Computed values

compound & symmetry & method & remark & ΔEf [eV/atom] & expt. \\
\hline
tetragonal Fr5AuBr4 & I4/mmm, tetragonal & r2SCAN & - & -1.68 & - \\
trigonal Cs3RbNa2As2 & P3m1, trigonal & MACE-MPA-0 (machine-learned potential) & - & -0.33 & - \\
antifluorite Mg2Si & - & HSE06 & doubtful: it includes the strain energy of another functional's geometry & -0.19 & formation enthalpy -67 kJ/mol \\
InGaAsSb & P2221 & HSE06 & doubtful: it includes the strain energy of another functional's geometry & -0.28 & - \\
monoclinic Sn3Ge3SeS3Te2 & Cm, monoclinic & AM05 & doubtful: it includes the strain energy of another functional's geometry & -0.31 & - \\
tetragonal Zr2WSi2 & P4/mbm, tetragonal & OFR2 & doubtful: it includes the strain energy of another functional's geometry & -0.74 & - \\
rhombohedral Ag2Cu4Al & R3m, rhombohedral & mBEEF & doubtful: it includes the strain energy of another functional's geometry & 0.05 & - \\
orthorhombic ordered Zn0.25Cd0.75Se & Amm2, orthorhombic & HSE06 & - & -0.74 & - \\